DFT results

Calculations on monoclinic YScSi$_{2}$O$_{7}$ [C2] ((010) plane strained biaxially by +1%) with DFT-PBE yield an energy relative to the unstrained cell of 1.840 meV/atom and a mean in-plane stress, positive in tension of 2.427 GPa.
With DFT (LDA), we obtain for an isolated sheet of MoReS$_{4}$ (remark: without LO-TO splitting) a highest zone-center phonon of 417 cm⁻¹.
With PBE+D3(BJ), we obtain for P-gold(I) bromide ((001) plane strained biaxially by +1.6%) a calculated smallest direct gap of 1.596 eV.
Calculations on trigonal ScYAl$_{2}$O$_{6}$ [P-3m1] (under 10 GPa pressure) with hybrid DFT (HSE06) yield a calculated smallest direct gap of 6.154 eV.
With PET-OMAD-S (machine-learned potential), we obtain for cubic Mg$_{4}$SnN$_{4}$ [P-43m] a volume of 13 Å³ per atom.
Calculations on tetragonal YCd$_{4}$PO$_{4}$ [P4/mmm] with SevenNet-l3i5 (machine-learned potential) yield a lowest optical phonon at the zone centre (negative if imaginary) of 51.77 cm⁻¹.
Calculations on triclinic In$_{2}$SeS [P-1] with r2SCAN+D3(BJ) yield a hole mass (harmonic mean over directions) of 0.338 m_e.
Calculations on orthorhombic Cd$_{4}$S$_{3}$Se [Amm2] (+1.5% strain applied along the [010] axis) with DFT-PBE yield an energy relative to the unstrained cell of 0.742 meV/atom and a uniaxial stress, positive in tension of 0.685 GPa.
Calculations on tetragonal Si$_{3}$C [P-4m2] ((001) plane strained biaxially by +3.6%) with DFT (r2SCAN) (remark: without LO-TO splitting) yield a highest zone-center phonon of 591 cm⁻¹.
With DFT-PBEsol, we obtain for Y4BiAsO4 [C2/m] (-1.5% uniaxial strain along [010]) a lattice constant a of 13.52 Å, a lattice constant b of 3.752 Å, a lattice constant c of 7.604 Å, a density of 6.292 g/cm³, a mean distance to the nearest neighbour of 2.428 Å and a shortest distance from As to its first shell of neighbours of 3.351 Å.
With DFT-PBE, we obtain for orthorhombic CdZnSeS [Pmm2] ((001) plane strained biaxially by -1%) (remark: without LO-TO splitting) a highest zone-center phonon of 260 cm⁻¹.
With DFT-PBE, we obtain for alpha-LiBi (under 1 GPa pressure) (remark: doubtful) a density of states within about 0.2 eV of the Fermi level of 0.314 states/eV per atom.
Calculations on orthorhombic FeCoPd$_{2}$ [Cmmm] with DFT-PBE yield a magnetic moment of 1.4 μB per atom.
With TPSS, we obtain for trigonal C$_{5}$Si$_{7}$ [P3m1] a density of states within about 0.4 eV of the Fermi level of 0.176 states/eV per atom.
With rSCAN, we obtain for monoclinic LuInTa$_{2}$O$_{8}$ [P2] (+3% equibiaxial strain in (001), other strain components zero) (remark: doubtful) a hole mass (harmonic mean over directions) of 1.901 m_e.
With DFT-PBEsol, we obtain for hexagonal LiHg [P-6m2] a density of states within about 0.2 eV of the Fermi level of 0.430 states/eV per atom and a mean Fermi velocity of 9.253 10⁵ m/s.
Calculations on rhombohedral Fe$_{2}$Co$_{4}$SbSi [R-3m] with DFT-PBE yield a volume of 12 Å³ per atom.
With DFT-PBE, we obtain for hexagonal SnSiO$_{4}$ [P6$_{3}$] ((0001) plane strained biaxially by -3%) a volume of 19 Å³ per atom.
With DFT-PBEsol, we obtain for AuCu3 [P-6m2] a volume of 13 Å³ per atom. In experiments on AuCu3 (Pm-3m), the volume is 13.08 Å³/atom (diffraction).
Calculations on an isolated sheet of germanium diselenide (fixed GeS$_{2}$ cell) with DFT-PBE yield an ionization energy of 4.4 eV.
Calculations on low-temperature orthorhombic La$_{2}$NiO$_{4}$ with SevenNet-l3i5 (machine-learned potential) (remark: not the ground state) yield a volume of 14 Å³ per atom. Experiment gives it a volume of 13.39 Å³/atom (diffraction).
With DFT (LDA), we obtain for monoclinic Ni$_{2}$Pd$_{2}$GeSi$_{3}$ [Pm] (fixed Pt$_{2}$Pd$_{2}$GeSi$_{3}$ cell) a density of states within about 0.2 eV of the Fermi level of 0.338 states/eV per atom.
Calculations on monoclinic B$_{5}$AlN$_{3}$Sb$_{3}$ [Pm] with PET-OMAD-S (machine-learned potential) yield a volume of 15 Å³ per atom.
With DFT (r2SCAN), we obtain for trigonal Sn$_{7}$Si [P3m1] ((0001) plane strained biaxially by +0.75%) a strain normal to the (0001) plane of -0.317 %.